Computed values

At the DFT-r2SCAN level, Mn2IrSn (space group F-43m) (remark: not the ground state) shows a net magnetization of 2.14 μB per atom. In the lab, Mn2IrSn (inverse tetragonal Heusler, I-4m2) shows a saturation moment per atom of 0.375 μB (1.8 K, SQUID magnetometry).
According to DFT-r2SCAN, LaY2HfO (space group P4/mmm) has a phonon resistivity ρ_ph perpendicular to c at T = 300 K of 76.94 uOhm cm, a phonon-limited resistivity along the c axis at 300 K of 54.43 uOhm cm, an electron-phonon coupling constant λ of 0.761 and an electronic mean free path at T = 300 K of 2.481 nm.
At the EAM (force field) level, Heusler AlPd₂Zr (space group Fm-3m, No. 225) (+3% (001) biaxial strain) shows a volume per atom of 17.9 Å³/atom.
According to SG4, Cu₄Pt₅ (space group I4/mmm, No. 139) has a density of states within about 0.2 eV of the Fermi energy of 0.948 states/eV per atom.
At the DFT-r2SCAN level, L10 IrTa (remark: without LO-TO splitting) shows a top zone-centre optical mode of 177 1/cm.
According to rVV10, NiAlF6 (space group C2/m) has a volume per atom of 11.3 Å³/atom.
At the DFT-r2SCAN level, SnGe₉ (space group I-4m2, No. 119) shows a density of states within about 0.2 eV of the Fermi energy of 0.012 states/eV per atom.
According to DFT-HSE06, Ti₂Zr₃Al (space group P4/mmm, No. 123) has a C33 of 133.7 GPa, a C44 of 76.45 GPa, a Poisson's ratio (Hill) of 0.331, a polycrystalline longitudinal elastic wave velocity v_l of 5.349 km s⁻¹, a v_t (polycrystal) of 2.690 km s⁻¹ and a Debye temperature from elastic constants of 330.6 K.
According to HISS+SOC, SbSeCl (space group C2/m, No. 12) (+3% equibiaxial strain in (100), other strain components zero) has a calculated minimum direct band gap of 2.143 eV.
According to PET-OMAD-S (machine-learned potential), Ir₂Hf₂Ca (space group Fmmm, No. 69) has a volume per atom of 21.4 Å³/atom.
At the MS2 level, WC-type MoC (+2% (10-10) biaxial strain) shows a volume per atom of 10.6 Å³/atom.
At the TASK level, InGaAlAs3 (space group P3m1) (-3% uniaxial strain along [0001]) shows a calculated electronic band gap of 1.15 eV.
According to N12, Cd₄Mg₂TeSSe₄ (space group C2/m, No. 12) (-2.25% equibiaxial strain in (001), other strain components zero) has a lowest optical phonon frequency at Γ (imaginary shown as negative) of -37.49 1/cm.
According to DFT-HSE06, SnSrF₆ (space group R-3, No. 148) has a volume per atom of 21.1 Å³/atom.
According to EAM (force field), Mo₃Ta₅ (space group Pmm2, No. 25) (remark: without LO-TO splitting) has a top zone-centre optical mode of 227 1/cm.
According to DFT-PBEsol, GaRb₂CsF₆ (space group P-1, No. 2) (remark: doubtful) has a harmonic mean of the directional hole effective masses of 4.169 m_0.